Calculated properties

| formula | symmetry | system | functional | remark | result | experimental value |
|---|---|---|---|---|---|---|
| Ga2InN3 | I-4m2 | +1.5% uniaxial deformation along [001] | HSE06 | - | theoretical direct gap E_g,dir 1.755 eV | - |
| AgYTe2 | C2/m | - | vdW-DF-cx | - | theoretical direct gap E_g,dir 0.979 eV | - |
| beta-TeO3 | - | - | WC | - | theoretical direct gap E_g,dir 1.513 eV | - |
| Cd3SSe2 | P31m | - | r2SCAN0 | - | theoretical direct gap E_g,dir 2.621 eV | - |
| WN2 | Fd-3m | - | HSE06 | - | theoretical direct gap E_g,dir 1.352 eV | - |
| AlScN2 | P4/nmm | - | PBEsol | - | theoretical direct gap E_g,dir 0.146 eV | - |
| perovskite KMgF3 | Pm-3m | - | GLLB-SC | - | theoretical direct gap E_g,dir 13.34 eV | - |
| Cd5S4Te | P3m1 | with the lattice vectors of Hg5S4Te | TM | doubtful: the gap is so narrow that the bands may be crossed or inverted | theoretical direct gap E_g,dir 0.015 eV | CdS0.8Te0.2 (alloy, wurtzite, P63mc): optical gap = 2.0 eV (film, direct allowed transition, optical transmission) |
| Zn3MgO4 | P-43m | - | TASK | - | theoretical direct gap E_g,dir 2.798 eV | Mg0.25Zn0.75O (alloy, wurtzite, P63mc): band gap = 3.8 eV (film, 300 K, optical absorption) |
| MgHg2Te3 | Imm2 | at 2 GPa | OFR2 | - | theoretical direct gap E_g,dir 0.560 eV | - |
| In2Ca2O5 | I-42m | - | HSE06 | - | theoretical direct gap E_g,dir 3.067 eV; directional harmonic mean hole mass ⟨1/m_h*⟩⁻¹ 1.577 m₀ | - |
| NiPtTi2Ge2 | P-4m2 | - | N12-SX | - | theoretical direct gap E_g,dir 1.065 eV | - |